Formula & Space group & System & Theory & Cell volume per atom [A^3/atom] & lab value \\
\hline
gamma-molybdenum monocarbide & - & uniaxial [0001] strain of +1% & LDA & 10.0 & - \\
Ru3 Si2 Th1 & P6/mmm & ε$_{biax}$ = +1% in the (11$\bar{2}$0) plane & PET-OMat-S (machine-learned potential) & 16.8 & - \\
Ru1 Si2 & Fm$\bar{3}$m & - & GGA-PBE & 15.4 & - \\
K1 Na1 Sn7 & P3m1 & - & PET-OMat-S (machine-learned potential) & 31.2 & - \\
InGaN2 & Cm & - & GFN1-xTB (tight binding) & 14.9 & - \\
Co7 Ge6 Hf4 & Im$\bar{3}$m & - & LDA & 13.3 & - \\
La1 Na1 O6 Ru2 & Amm2 & ε$_{biax}$ = +2% in the (001) plane & GGA-PBE & 12.2 & - \\
ordered HgS$_{0.75}$Te$_{0.25}$ & I$\bar{4}$2m & ε$_{biax}$ = +1.2% in the (001) plane & GGA-PBE & 29.9 & - \\
Pb3ZrNb2O9 & P4/mmm & - & r²SCAN & 13.7 & - \\
B3 In1 N4 & P$\bar{6}$m2 & - & rev-vdW-DF2 & 12.1 & - \\
Ag1 Cl5 Na4 & Immm & uniaxial [010] strain of -1% & PET-OMat-S (machine-learned potential) & 22.8 & - \\
niobium(V) oxide (Nb$_{2}$O$_{5}$) & Pbam & - & GGA-PBE & 17.8 & Nb2O5 (C2/c): volume = 11.91 Å³/atom (diffraction) \\
Ga2AlN3 & Cm & +3% biaxial strain in the (100) plane & MACE-MPA-0 (machine-learned potential) & 11.8 & - \\
Pd3Ag3Sn2 & Pmm2 & - & GGA-PBEsol & 16.7 & - \\
Ba1 N2 Si1 & Cmce & uniaxial [010] strain of -1% & PET-OMAD-S (machine-learned potential) & 14.9 & unstrained Ba1 N2 Si1 (Cmce): volume = 15.09 Å³/atom (150 K, diffraction) \\
B6 Fe3 Y4 & R$\bar{3}$m & - & GGA-PBE & 13.8 & - \\
SnSi3Ge4 & P-43m & - & r2SCAN+rVV10 & 22.9 & - \\
Cl4 P4 W6 Y1 & P$\bar{1}$ & uniaxial [010] strain of -0.8% & GGA-PBE & 18.7 & - \\
Co3 Ni2 Ru1 & Pmmm & - & GGA-PBEsol & 11.0 & - \\
Ca2 I1 P1 & R$\bar{3}$m & uniaxial [11$\bar{2}$0] strain of +1.2% & PBE+D3(BJ) & 28.7 & unstrained Ca2 I1 P1 (R-3m): volume = 29.75 Å³/atom (diffraction) \\
MgCd5Se3Te3 & P3m1 & +1% uniaxial strain along [0001] & PET-OMAD-S (machine-learned potential) & 31.1 & - \\
Ag2 Na3 & P4/mmm & at a pressure of 4 GPa & LDA & 19.2 & - \\
Ag3 Sb1 & Pmm2 & - & r2SCAN+rVV10 & 19.4 & volume = 18.93 Å³/atom (diffraction) \\
ordered Sn$_{0.5}$Ge$_{0.5}$O & Cmc2$_{1}$ & at a pressure of 1.5 GPa & rev-vdW-DF2 & 15.8 & - \\
Bi1 Sb3 Te6 & Cm & - & MACE-MPA-0+D3(BJ) (machine-learned potential) & 32.2 & - \\
Cr1 O6 W1 & P4cc & at a pressure of 2.5 GPa & PET-OMAD-S (machine-learned potential) & 12.2 & - \\
CuNbO3 & R-3c & - & SevenNet-l3i5 (machine-learned potential) & 11.4 & CuNbO3 (C2/m): volume = 13.54 Å³/atom (diffraction) \\
Ge6 Pb1 Si5 & Cm & - & GGA-PBE & 23.4 & - \\
ordered Mg$_{0.5}$Cd$_{0.25}$Zn$_{0.25}$O & P4/mmm & - & PET-OMat-S (machine-learned potential) & 11.1 & - \\
CdI2-type magnesium bromide & P$\bar{3}$m1 & ε$_{biax}$ = +0.5% in the (0001) plane & PET-MAD-S 1.6+D3(BJ) (machine-learned potential) & 26.4 & - \\
C1 K1 & I4$_{1}$/acd & - & PBE+D3 & 26.1 & volume = 26.00 Å³/atom (diffraction) \\
In1 Ni2 Sb1 & Immm & at a pressure of 6 GPa & RPBE & 15.9 & - \\